First-principles data

RbCuF6 [R-3] was studied in DFT (PBEsol), where its second-order elastic constant C44 equals 3.50 GPa, its Poisson's ratio (Voigt–Reuss–Hill average) equals 0.350, its vL (polycrystal) equals 2.370 km/s, its polycrystalline transverse sound velocity equals 1.138 km/s and its ΘD (elastic) equals 154.2 K.
Within r2SCAN meta-GGA, Mg₂LuSbO₆ [C2/m, #12] is found to have a me* of 0.34 m₀.
Tm₃PbGe (thulium lead germanide) [Pm3̄m, #221] was studied in DFT (PBEsol), where its atomic volume equals 31.2 Å^3/atom.
Within r2SCAN meta-GGA, Sr₅PbTe₆ (strontium lead telluride) [P3̄1m, #162] is found to have a unit-cell parameter a of 8.064 angstrom, a c-axis lattice parameter of 8.056 angstrom, a calculated density of 5.163 g cm⁻³ and an average nearest-neighbor distance of 3.352 angstrom.
the W-Ir-Ni compound W₃Ir₂Ni [P4/mmm, #123] was studied in DFT-LDA, where its formation energy per atom equals -0.17 eV per atom.
SnIBr2 [C2/m] was studied in GLLB-SC, where its me* equals 1.14 m₀.
Cu3Pb [R-3m] was studied in PET-OMat-S (machine-learned potential), where its atomic volume equals 15.9 Å^3/atom.
the Co-Pt-Pd-Ni compound Co₃Pt₂PdNi₂ [Pmmm, #47] was studied in r2SCAN meta-GGA (remark: doubtful: two programs disagree under PBEsol), where its k at 589 nm equals 4.585.
Within MACE-MPA-0+D3(BJ) (machine-learned potential), pyrochlore-type In₂Si₂O₇ (+2% biaxial strain in the (001) plane, other dimensions held) is found to have a strain energy of 13.01 meV per atom and an average of the two in-plane principal stresses (tension taken as positive) of 10.23 GPa.
beta-MoSi₂ (-0.8% biaxial strain in the (10-10) plane) was studied in BEEF-vdW, where its atomic volume equals 13.3 Å^3/atom. When unstrained MoSi2 (I4/mmm) is measured, the volume is 13.42 Å³/atom (diffraction).
Within r²SCAN+D3(BJ), ZnSnN₂ (zinc tin nitride) [P2₁/c, #14] is found to have an atomic volume of 14.0 Å^3/atom.
Within r2SCAN meta-GGA, the Rh-Au compound Rh₈Au [I4/mmm, #139] (-3% biaxial strain in the (001) plane) is found to have a calculated bandgap of 0.00 eV.
the W-Fe-Ni compound WFe₂Ni [P4/mmm, #123] was studied in r2SCAN meta-GGA, where its atomic volume equals 11.9 Å^3/atom.
Within evGW@r²SCAN, Na₂La₂SbCl₅ [I4/mmm, #139] (at 1 GPa) is found to have a calculated lowest direct band-gap energy E_dir of 0.190 eV.
Within PET-OMat-S (machine-learned potential), Sc2Zn [I4/mmm] is found to have a lowest optical phonon frequency at Γ (imaginary shown as negative) of 144.9 1/cm.
Sb₂Te₃ [Fdd2, #43] was studied in MS0 (remark: doubtful: it includes the strain energy of another functional's geometry), where its formation energy per atom equals -0.02 eV per atom. When Sb2Te3 (rhombohedral, R-3m) is measured, the formation enthalpy is -56.5 kJ/mol (298 K).
Within r2SCAN meta-GGA, the Mn-Pd compound Mn₃Pd₅ [P4/mmm, #123] (no spin) is found to have a unit-cell parameter a of 2.651 angstrom, a c-axis lattice parameter of 15.13 angstrom, a calculated density of 10.88 g cm⁻³ and an average nearest-neighbor distance of 2.581 angstrom.
Within r2SCAN meta-GGA, Rb₅CuAs₂ (rubidium copper arsenide) [R3̄m, #166] is found to have a calculated lowest direct band-gap energy E_dir of 1.166 eV.
Within HSE06+D3(BJ), C₄H₆Se [C2/c, #15] (remark: without LO-TO splitting) is found to have a highest optical phonon frequency at Γ of 3168 1/cm.
Within TASK, fluorite-type NpH₂ (+2.4% biaxial strain in the (001) plane, other dimensions held) (remark: not the ground state) is found to have a magnetic moment of 1.50 Bohr magnetons per atom.
Within r²SCAN+D3(BJ), C₆H₇N₃O₃ [P2₁/c, #14] (+1.6% biaxial strain in the (001) plane) is found to have a longest N–neighbour distance in the first coordination sphere of 1.037 angstrom and a lattice strain Δd/d0 of the (001) planes of -1.236 %.
Within WC, an ultrathin sheet of BiOI is found to have a hole effective mass (harmonic mean over directions) of 0.480 m₀.
Within DFT (PBEsol), Ag₂Te₂S [C2/m, #12] (+3% uniaxial strain along [010]) is found to have an atomic volume of 26.2 Å^3/atom.
Sr₂ZrSnO₆ (strontium zirconium tin oxide) [P4/mmm, #123] was studied in r2SCAN meta-GGA, where its formation energy per atom equals -3.05 eV per atom.